Within HSE06+BSE, CsRbTeF6 [P3, #143] ((0001) biaxial strain, ε_∥ = +1%, ε_⊥ = 0) is found to have a lowest direct exciton binding energy of 2.183 eV, a lowest bright exciton energy of 4.093 eV and a BSE refractive index at 589 nm of 1.677. Nb2VMoC4 [R3m] was studied in r2SCAN, where its E_form equals -0.45 eV per atom. Within PET-OMat-S (machine-learned potential), Nb2RuN [P-6m2, #187] (remark: without LO-TO splitting) is found to have a highest Γ-point phonon frequency of 518 1/cm. When unstrained BaAl2O4 (P6322) is measured, the volume is 14.88 Å³/atom (diffraction). Within PET-MAD-S 1.6+D3(BJ) (machine-learned potential), high-temperature hexagonal BaAl2O4 (uniaxially strained by +1.5% along [1-100]) is found to have a mean atomic volume of 14.8 Å³ per atom.